Calculated properties

According to MACE-MPA-0 (machine-learned potential), WNi2Au (No. 123) (remark: without LO-TO splitting) has a highest phonon wavenumber at q = 0 (without LO–TO splitting) of 210 cm-1.
At the DFT (PBEsol) level, Mg3Hg2ZnS6 (No. 156) (remark: without LO-TO splitting) shows a highest phonon wavenumber at q = 0 (without LO–TO splitting) of 391 cm-1.
At the DFT-LDA level, VIrGe (No. 216) (remark: without LO-TO splitting) shows a highest phonon wavenumber at q = 0 (without LO–TO splitting) of 239 cm-1.
According to GFN1-xTB (tight binding), GaB3N2P2 (No. 44) (remark: without LO-TO splitting) has a highest phonon wavenumber at q = 0 (without LO–TO splitting) of 1209 cm-1.
According to HSE06 hybrid DFT, NiCuSb2 (No. 164) (+1% biaxial strain in the (11-20) plane) (remark: without LO-TO splitting) has a highest phonon wavenumber at q = 0 (without LO–TO splitting) of 214 cm-1.
According to DFT (PBEsol), ZrRu4Ga3 (No. 123) (remark: without LO-TO splitting) has a highest phonon wavenumber at q = 0 (without LO–TO splitting) of 258 cm-1.
According to DFT (PBEsol), LaNi2PC (No. 63) (remark: without LO-TO splitting) has a highest phonon wavenumber at q = 0 (without LO–TO splitting) of 678 cm-1.
At the r2SCAN meta-GGA level, NbRu2Al (No. 225) (+1.6% uniaxial strain along [001]) (remark: without LO-TO splitting) shows a highest phonon wavenumber at q = 0 (without LO–TO splitting) of 307 cm-1.
At the PET-OMat-S (machine-learned potential) level, Zr2Si (dizirconium silicide) (No. 140) (-0.8% biaxial strain in the (001) plane) (remark: without LO-TO splitting) shows a highest phonon wavenumber at q = 0 (without LO–TO splitting) of 337 cm-1.
According to PET-OMAD-S (machine-learned potential), V3W2 (No. 166) (remark: without LO-TO splitting) has a highest phonon wavenumber at q = 0 (without LO–TO splitting) of 273 cm-1.
At the r2SCAN meta-GGA level, BaCu2Al (No. 166) (+1.5% uniaxial strain along [0001]) (remark: without LO-TO splitting) shows a highest phonon wavenumber at q = 0 (without LO–TO splitting) of 317 cm-1.
At the DFT (PBEsol) level, Zr6PtCu (No. 200) (remark: without LO-TO splitting) shows a highest phonon wavenumber at q = 0 (without LO–TO splitting) of 236 cm-1.
According to DFT (PBEsol), hexagonal WSi2 (P6222) (remark: without LO-TO splitting) has a highest phonon wavenumber at q = 0 (without LO–TO splitting) of 419 cm-1. In the lab, WSi2 (I4/mmm) shows a highest zone-centre phonon of 450 cm⁻¹ (film, Raman scattering).
At the MACE-MPA-0 (machine-learned potential) level, CuAl2-type iron digermanide (remark: without LO-TO splitting) shows a highest phonon wavenumber at q = 0 (without LO–TO splitting) of 244 cm-1.
At the DFT (PBEsol) level, MgZr2Ta (No. 65) (remark: without LO-TO splitting) shows a highest phonon wavenumber at q = 0 (without LO–TO splitting) of 224 cm-1.
According to GFN1-xTB (tight binding), Ga4AlP3As2 (No. 160) (remark: without LO-TO splitting) has a highest phonon wavenumber at q = 0 (without LO–TO splitting) of 367 cm-1.